With PET-OMAD-S (machine-learned potential), we obtain for wurtzite boron nitride a volume per atom of 5.9 Å³/atom. In experiments on BN (F-43m), the volume is 5.91 Å³/atom (diffraction).
With DFT-PBEsol, we obtain for Pb substituting for In in InF3 in R-3c (1 in 8) a net μ_spin per cell of 1 μ_B and a largest on-site spin moment of 0.172 μ_B.
With DFT (LDA), we obtain for AgIr in P4/mmm a theoretical energy gap of 0.00 eV.
Calculations on Al2Ga2PSb3 in Amm2 with DFT (LDA) (remark: doubtful: the gap is so narrow that the bands may be inverted) yield an orientationally averaged effective hole mass (harmonic average) of 0.114 m0.
Calculations on a (001) film of Fe (about 8 Å thick) with DFT-PBEsol (remark: doubtful) yield an a-axis length of 2.406 Å, an average nearest-neighbor distance of 2.368 Å and a thickness d from the bottommost to the topmost atom of 6.745 Å.
With DFT-PBEsol, we obtain for a (100) slab of LiAgF2 in Pmn21 (slab thickness = 9.4 Å) (remark: doubtful: it includes the strain energy of another functional's geometry) an E_surf of 0.44 J m-2.
Calculations on CuAu-ordered Al0.5Ga0.5N with PET-OMat-S (machine-learned potential) yield a θ_D from the mean sound velocity of 736.1 K.
With DFT (LDA), we obtain for a (101) slab of tetragonal titanium hydride (slab thickness = 10.1 Å) a N(E) within ~0.2 eV of E_F of 0.540 states/eV per atom.
Calculations on a two-dimensional structure of ferrous chloride in R-3m (3-layer slab) with DFT-PBE yield a magnetic moment per atom of 1.33 μB per atom.
With DFT (LDA), we obtain for substitutional Ga on the Si site (Ga_{Si}) in MoSi in P213 (6.25% Ga doping) (remark: doubtful: the average over energy may be far from the value at the Fermi level itself, and can even change the other way) a N(E) within ~0.4 eV of E_F of 0.655 states/eV per atom.
With DFT-PBE, we obtain for a (11-20) slab of Ti2Co2NiSi4 in P3m1 (slab thickness = 7.5 Å) a N(E) within ~0.2 eV of E_F of 0.729 states/eV per atom.
Calculations on ordered Hf0.5Ti0.5O2 in P2/c with SCAN yield a theoretical energy gap of 3.26 eV. In the lab, Hf0.5Ti0.5O2 (orthorhombic, Pbcn) shows an optical gap of 3.42 eV (film, as deposited, indirect allowed transition, XPS Hf:Ti 0.48:0.52, optical absorption).
With PBE+D3(BJ), we obtain for SnPtS2Se2 in C2/m an enthalpy of formation of -0.41 eV atom⁻¹.
Calculations on a two-dimensional structure of ordered GaTe0.25Se0.75 in P2/m (1L) with PBE+D3(BJ) yield an enthalpy of formation of -0.42 eV atom⁻¹.
With DFT-PBEsol, we obtain for a (010) slab of ordered Ge0.5Si0.5O2 in P21/c (slab thickness = 6.5 Å) an electron affinity of 5.52 eV.
With DFT-PBEsol, we obtain for a neutral interstitial H atom (H_{i}) in platinum (27-atom cell, chemical potentials of the pure elements) an E_f of 0.47 eV.